DFT results

Formula; Space group; Theory; Remark; Volume [Å³ per atom]; experiment
Sc2AlIn3N6; P1, triclinic; DFT (PBE); -; 14.5; -
Zr2HfTiO8; P1, triclinic; DFT-LDA; -; 10.8; -
ordered Si0.125Ge0.875; P-43m, cubic; GFN1-xTB (tight binding); -; 24.0; -
γ-CuBr; F-43m; PBE+SOC; -; 23.4; volume 23.03 Å³/atom (diffraction)
InGaS3; R3c, rhombohedral; PBE+D3(BJ); -; 20.0; -
chalcopyrite LiInTe2; I-42d; PET-OMat-S (machine-learned potential); -; 34.1; -
BiSbSe2Te; R3m, rhombohedral; PBEsol+D3(BJ); -; 27.2; -
LiSbTe2; P-3m1, trigonal; optB88-vdW; -; 29.6; -
Cu2CdSn; P-6m2; PET-MAD-S 1.6 (machine-learned potential); -; 18.4; -
Sc2Nb2AuAg; Cm, monoclinic; DFT (PBE); -; 19.3; -
In2AlGaO6; R3; DFT (PBEsol); -; 10.6; -
Ag6SbAsO8; P23, cubic; r2SCAN meta-GGA; -; 15.0; -
ordered Hf0.5Ti0.5Si2; P2/c, monoclinic; DFT (PBEsol); -; 14.8; -
ordered Ta0.75Nb0.25N; C2, monoclinic; DFT (PBE); -; 10.9; -
HfTiS2Se2; Pm, monoclinic; PBE+D3(BJ); -; 21.2; -
ZnSiO3; C2/m, monoclinic; rigid-ion Morse (force field); doubtful: it relaxed to a cell whose proportions differ from the given one's by over 8%; 10.8; ZnSiO3 (C2/c): volume 11.05 Å³/atom (diffraction)
PbZrO3; Amm2, orthorhombic; DFT (PBE); -; 15.0; volume 14.36 Å³/atom (diffraction)
Ge2Sb2Se3S2; Cm; MACE-MPA-0 (machine-learned potential); -; 27.1; -
YLu3Ni4Sb4; P-43m; PET-OMat-S (machine-learned potential); -; 20.6; -
In3GaSe4; Pm; PBE+D3(BJ); -; 28.0; -
HfWO4; Pc, monoclinic; r2SCAN meta-GGA; -; 10.9; -
γ′-Ni3Al; Pm-3m; DFT (PBEsol); -; 10.9; -
FeTeS; Pmn2_1, orthorhombic; DFT (PBE); -; 17.4; -
ordered In0.5Ga0.5P; Amm2, orthorhombic; r2SCAN meta-GGA; -; 22.9; -
ZnIn2Te3Se; Cm, monoclinic; DFT (PBEsol); -; 31.4; -
In2BSb3; Imm2, orthorhombic; PET-MAD-S 1.6 (machine-learned potential); -; 28.3; -
Hf2ZrTa3N6; P-62m, hexagonal; DFT (PBE); -; 11.3; -
HfZrNbN3; I4mm; MACE-MPA-0 (machine-learned potential); -; 11.7; -
YPt5; P6/mmm, hexagonal; PET-OMat-S (machine-learned potential); -; 18.4; -
AuIn4; C2/m, monoclinic; SevenNet-0 (machine-learned potential); -; 25.9; -
AuCuSn8; C222, orthorhombic; DFT (PBEsol); -; 24.1; -
ordered W0.25Mo0.75N; P-6m2, hexagonal; PET-OMat-S (machine-learned potential); -; 10.2; -